hexagonal Gd(OH)3: theory against experiment

Volume: calculated: PBE 9.219 Å³/atom; r²SCAN+rVV10 8.82 Å³/atom; r2SCAN 8.97 Å³/atom; MACE-MPA-0 (machine-learned potential) 9.207 Å³/atom; CHGNet 0.3.0 (machine-learned potential) 9.263 Å³/atom | experiment: 9.00 Å³/atom (diffraction)
Density: calculated: PBE 5.359 g/cm³; r²SCAN+rVV10 5.6 g/cm³; r2SCAN 5.51 g/cm³ | experiment: 5.56 g/cm³